Simulation summary

hcp Mg in P63/mmc
functional: PBE+D3
density of states within about 0.2 eV of the Fermi energy: 0.420 states/eV per atom
intraband plasma frequency ω_p (isotropic average): 7.704 eV
bare in-plane plasma frequency ω_p,ab: 7.526 eV
Drude plasma frequency for light polarized along c: 8.048 eV
direction-averaged resistivity scaling figure of merit (ρ_0λ): 9.542 10⁻¹⁶ Ω m²
ab-plane ρ × λ: 9.840 10⁻¹⁶ Ω m²

LaB6 in Pm-3m, at 10 GPa
functional: PW91
density of states within about 0.2 eV of the Fermi energy: 0.122 states/eV per atom

rock-salt LuS
functional: WC
density of states within about 0.2 eV of the Fermi energy: 0.398 states/eV per atom
mean Fermi speed: 9.830 10⁵ m/s

HfZr3N4 in P-6m2
functional: LDA
density of states within about 0.2 eV of the Fermi energy: 0.290 states/eV per atom

rock-salt CdTe
functional: PBEsol
density of states within about 0.2 eV of the Fermi energy: 0.441 states/eV per atom
mean Fermi speed: 6.047 10⁵ m/s
total energy per atom referenced to the zinc-blende (B3) structure: 115.2 meV/atom

AlB2-type ScB2 in No. 191
functional: PW91
density of states within about 0.2 eV of the Fermi energy: 0.310 states/eV per atom
mean Fermi speed: 5.926 10⁵ m/s

B1 ZrN, +2.25% shear strain between [110] and [001]
functional: PBE
density of states within about 0.2 eV of the Fermi energy: 0.339 states/eV per atom
mean Fermi speed: 9.892 10⁵ m/s
intraband plasma frequency ω_p (isotropic average): 8.627 eV
direction-averaged resistivity scaling figure of merit (ρ_0λ): 6.787 10⁻¹⁶ Ω m²
ΔE vs. the undeformed cell: 2.332 meV/atom
shearing stress: 2.734 GPa
observed: ZrN (Fm-3m): plasma energy = 8.07 eV (at room temperature, by spectroscopic ellipsometry, on an epitaxial film)

Al2NP in No. 166
functional: r²SCAN
density of states within about 0.2 eV of the Fermi energy: 0.172 states/eV per atom
mean Fermi speed: 8.283 10⁵ m/s
intraband plasma frequency ω_p (isotropic average): 5.287 eV
bare in-plane plasma frequency ω_p,ab: 5.765 eV
Drude plasma frequency for light polarized along c: 4.170 eV
direction-averaged resistivity scaling figure of merit (ρ_0λ): 15.57 10⁻¹⁶ Ω m²

HfZrTiN3 in No. 107
functional: vdW-DF-cx
density of states within about 0.2 eV of the Fermi energy: 0.339 states/eV per atom

NiCuAl in No. 156
functional: PBE
density of states within about 0.2 eV of the Fermi energy: 0.538 states/eV per atom
mean Fermi speed: 4.876 10⁵ m/s

C15 LaNi2 in No. 227
functional: PBE
density of states within about 0.2 eV of the Fermi energy: 0.602 states/eV per atom

NiRhAl2 in No. 123
functional: r²SCAN
density of states within about 0.2 eV of the Fermi energy: 0.492 states/eV per atom
mean Fermi speed: 5.383 10⁵ m/s

Heusler HfNi2Sn
functional: WC
density of states within about 0.2 eV of the Fermi energy: 0.523 states/eV per atom
mean Fermi speed: 4.020 10⁵ m/s

Cu in No. 225, -2.4% biaxial strain in the (001) plane
functional: WC
density of states within about 0.2 eV of the Fermi energy: 0.295 states/eV per atom
mean Fermi speed: 10.94 10⁵ m/s
intraband plasma frequency ω_p (isotropic average): 9.156 eV
bare in-plane plasma frequency ω_p,ab: 9.137 eV
Drude plasma frequency for light polarized along c: 9.196 eV
direction-averaged resistivity scaling figure of merit (ρ_0λ): 6.438 10⁻¹⁶ Ω m²
observed: unstrained Cu (Fm-3m): plasma energy = 9.3 eV (bulk, Drude parameter), plasma energy = 9.3 eV (optical constants), plasma energy = 8.7 eV (Drude fit with constant interband permittivity)

B2 ScRu in Pm-3m
functional: PBEsol
density of states within about 0.2 eV of the Fermi energy: 0.904 states/eV per atom
mean Fermi speed: 5.317 10⁵ m/s
intraband plasma frequency ω_p (isotropic average): 7.562 eV
direction-averaged resistivity scaling figure of merit (ρ_0λ): 6.189 10⁻¹⁶ Ω m²

anti-CdI2-type Ta2C
functional: PBE
density of states within about 0.2 eV of the Fermi energy: 0.236 states/eV per atom
mean Fermi speed: 4.462 10⁵ m/s